Computed values

DFT-PBE run on MnNiSi [Pnma] finished: highest magnetic moment on any atom = 2.69 μ_B, spontaneous magnetization = 0.91 T, absolute DOS spin polarization at EF = 50 %, ferromagnetic stabilization energy relative to the lowest competing magnetic order = 101 meV per magnetic atom; vs observed: saturation moment per atom 0.8733 μB (saturation magnetization)
DFT (r2SCAN) run on GdNbB4 [P6/mmm] finished: highest magnetic moment on any atom = 7.00 μ_B, spontaneous magnetization = 1.29 T, absolute DOS spin polarization at EF = 12 %, ferromagnetic stabilization energy relative to the lowest competing magnetic order = 6 meV per magnetic atom
DFT (r2SCAN) run on H9 Mo1 Pu1 [P-6m2] finished: highest magnetic moment on any atom = 4.53 μ_B, spontaneous magnetization = 0.00 T, ferromagnetic stabilization energy relative to the lowest competing magnetic order = -28.1 meV per magnetic atom
DFT-PBE run on tetragonal La4Co3O10 finished: highest magnetic moment on any atom = 1.43 μ_B, spontaneous magnetization = 0.00 T, absolute DOS spin polarization at EF = 0.0 %, ferromagnetic stabilization energy relative to the lowest competing magnetic order = -1 meV per magnetic atom
r2SCAN+U run on sodium ferrate(V) [C2/m] (remark: the magnetic order is undecided) finished: highest magnetic moment on any atom = 2.84 μ_B, spontaneous magnetization = 0.45 T, absolute DOS spin polarization at EF = 40 %, ferromagnetic stabilization energy relative to the lowest competing magnetic order = 0.0 meV per magnetic atom
DFT (r2SCAN) run on Eu2YBe2Si4 [P-3m1] finished: highest magnetic moment on any atom = 6.73 μ_B, spontaneous magnetization = 0.97 T, absolute DOS spin polarization at EF = 43 %, ferromagnetic stabilization energy relative to the lowest competing magnetic order = 9 meV per magnetic atom
DFT-PBE run on B6 Ca1 Mn1 Re1 [Imm2] finished: highest magnetic moment on any atom = 1.31 μ_B, spontaneous magnetization = 0.00 T, absolute DOS spin polarization at EF = 0.0 %, ferromagnetic stabilization energy relative to the lowest competing magnetic order = -15 meV per magnetic atom
r2SCAN+U run on Ag3 F20 Mo2 [P4/m] finished: highest magnetic moment on any atom = 0.48 μ_B, spontaneous magnetization = 0.00 T, ferromagnetic stabilization energy relative to the lowest competing magnetic order = -13.8 meV per magnetic atom
DFT (r2SCAN) run on Bi2 Mg1 Mn1 Ti4 [I4/mcm] finished: highest magnetic moment on any atom = 2.54 μ_B, spontaneous magnetization = 0.00 T, absolute DOS spin polarization at EF = 0.0 %
DFT (r2SCAN) run on Cr2 Mo1 Rh6 W1 [Amm2] finished: highest magnetic moment on any atom = 2.60 μ_B, spontaneous magnetization = 0.00 T, absolute DOS spin polarization at EF = 0.0 %, ferromagnetic stabilization energy relative to the lowest competing magnetic order = -252.1 meV per magnetic atom
DFT-PBE run on Al2 Gd1 [P6/mmm] finished: highest magnetic moment on any atom = 7.08 μ_B, spontaneous magnetization = 0.00 T, absolute DOS spin polarization at EF = 0.0 %, ferromagnetic stabilization energy relative to the lowest competing magnetic order = -14 meV per magnetic atom; vs observed: Al2 Gd1 (Fd-3m): saturation moment per atom 2.37 μB (printed per Gd atom)
DFT (r2SCAN) run on As2 Fe3 Mn1 [P4mm] finished: highest magnetic moment on any atom = 3.81 μ_B, spontaneous magnetization = 0.00 T, absolute DOS spin polarization at EF = 0.0 %, ferromagnetic stabilization energy relative to the lowest competing magnetic order = -50.6 meV per magnetic atom
DFT (r2SCAN) run on Ba1 Cu1 La1 O5 Tl1 [Aem2] finished: highest magnetic moment on any atom = 0.50 μ_B, spontaneous magnetization = 0.00 T, ferromagnetic stabilization energy relative to the lowest competing magnetic order = -76.7 meV per magnetic atom
r2SCAN+U run on Mn6 O7 Zn1 [R-3m] finished: highest magnetic moment on any atom = 4.26 μ_B, spontaneous magnetization = 0.00 T, ferromagnetic stabilization energy relative to the lowest competing magnetic order = -60 meV per magnetic atom
DFT (r2SCAN) run on Mn2 Sc3 Si3 [Cmcm] finished: highest magnetic moment on any atom = 3.13 μ_B, spontaneous magnetization = 0.00 T, absolute DOS spin polarization at EF = 0.0 %, ferromagnetic stabilization energy relative to the lowest competing magnetic order = -59 meV per magnetic atom
DFT (r2SCAN) run on Li3 Ru5 Si2 [R-3m] finished: highest magnetic moment on any atom = 1.04 μ_B, spontaneous magnetization = 0.00 T, absolute DOS spin polarization at EF = 0.0 %, ferromagnetic stabilization energy relative to the lowest competing magnetic order = -4 meV per magnetic atom
DFT (r2SCAN) run on Mn2 Se4 Sn1 [C2/m] finished: highest magnetic moment on any atom = 4.17 μ_B, spontaneous magnetization = 0.00 T, ferromagnetic stabilization energy relative to the lowest competing magnetic order = -122 meV per magnetic atom
r2SCAN+U run on Mn2 Ni1 O6 Re1 [R3] finished: highest magnetic moment on any atom = 4.13 μ_B, spontaneous magnetization = 0.96 T, absolute DOS spin polarization at EF = 100 %, ferromagnetic stabilization energy relative to the lowest competing magnetic order = -9 meV per magnetic atom
r2SCAN+rVV10 run on ferric oxyhydroxide [Pm] finished: highest magnetic moment on any atom = 3.62 μ_B, spontaneous magnetization = 0.00 T, ferromagnetic stabilization energy relative to the lowest competing magnetic order = -349 meV per magnetic atom; vs observed: FeO(OH) (Pnma): ordered moment 3.64 μB (for Fe, 64.8 K, neutron powder diffraction); FeO(OH) (goethite, Pnma): saturation magnetisation 0.0025 T (weak moment from uncompensated spins at vacancies)
DFT (r2SCAN) run on Mn2 O1 Sb3 Ti3 [P63/mcm] finished: highest magnetic moment on any atom = 3.55 μ_B, spontaneous magnetization = 0.00 T, absolute DOS spin polarization at EF = 0.0 %, ferromagnetic stabilization energy relative to the lowest competing magnetic order = -12 meV per magnetic atom
r2SCAN+U run on KNiPdF5 [Amm2] finished: highest magnetic moment on any atom = 1.72 μ_B, spontaneous magnetization = 0.00 T, ferromagnetic stabilization energy relative to the lowest competing magnetic order = -143 meV per magnetic atom
DFT-PBE run on guyanaite (chromium oxide hydroxide) [Pnnm] finished: highest magnetic moment on any atom = 2.35 μ_B, spontaneous magnetization = 0.00 T, ferromagnetic stabilization energy relative to the lowest competing magnetic order = -27 meV per magnetic atom
DFT (r2SCAN) run on Al1 Cu1 O5 P1 [C2/m] finished: highest magnetic moment on any atom = 0.70 μ_B, spontaneous magnetization = 0.00 T, ferromagnetic stabilization energy relative to the lowest competing magnetic order = -3 meV per magnetic atom
DFT (r2SCAN) run on Ac4 Cu3 Ir1 O12 [P-1] finished: highest magnetic moment on any atom = 0.78 μ_B, spontaneous magnetization = 0.09 T, absolute DOS spin polarization at EF = 38 %